Simulation summary

cubic ordered Mg0.5Zn0.5Pd [Fm-3m, cubic] by optB88-vdW -> theoretical electronic band gap 0.00 eV
orthorhombic inverse perovskite Ca3SiO [Pnma, orthorhombic], under uniaxial strain of -2.25% in the [100] direction by vdW-DF-cx (remark: doubtful: the gap is so narrow that the bands may be crossed or inverted) -> theoretical electronic band gap 0.02 eV [experiment: unstrained Ca3SiO (Pnma): band gap = 0.87 eV (powder, diffuse reflectance)]
trigonal In5GaP3Sb3 [P3m1, trigonal], under uniaxial strain of +2.4% in the [0001] direction by HSE06 hybrid DFT -> theoretical electronic band gap 0.00 eV
tetragonal Ti2FePdSb2 [I-42d, tetragonal], at a pressure of 2.5 GPa by SCAN -> theoretical electronic band gap 0.93 eV
monoclinic HfTi2Si3 [C2/c, monoclinic] by HSE06 hybrid DFT -> theoretical electronic band gap 0.00 eV
trigonal MgCd4Zn3Te8 [P3m1, trigonal] by HSE06 hybrid DFT -> theoretical electronic band gap 1.61 eV
monoclinic HfZr2PdNi3As4 [Pm, monoclinic] by rSCAN -> theoretical electronic band gap 0.00 eV
tetragonal Lu4ScAl5 [P4/mmm, tetragonal], in the Lu4ScIn5 lattice by r2SCAN meta-GGA -> theoretical electronic band gap 0.00 eV
monoclinic InSe [C2/m] by GW (G₀W₀@HSE06) -> theoretical electronic band gap 1.86 eV [experiment: InSe (phase not stated): band gap = 1.32 eV (0 K)]
orthorhombic MoPd [Pmma, orthorhombic], ε_biax = +3% in the (100) plane by r2SCAN meta-GGA -> theoretical electronic band gap 0.00 eV
tetragonal Ge2Sn3ZnO6 [P4mm, tetragonal], at a pressure of 2 GPa by r2SCAN meta-GGA -> theoretical electronic band gap 0.70 eV
TaW2Ru [Fm-3m] by r2SCAN+SOC -> theoretical electronic band gap 0.00 eV
MgTi3Pt4 [R-3m] by r2SCAN meta-GGA -> theoretical electronic band gap 0.00 eV
K2CaPbCl6 [Fm-3m] by DFT-LDA -> theoretical electronic band gap 3.87 eV
In2O3 [C2/m], -1.5% biaxial strain in the (001) plane by GW (G₀W₀@r2SCAN) -> theoretical electronic band gap 1.83 eV [experiment: In2O3 (Ia-3): optical gap = 3.75 eV (direct, undoped)]
monoclinic BeSb2 [P21/c, monoclinic], at a pressure of 5 GPa by HSE06 hybrid DFT -> theoretical electronic band gap 0.93 eV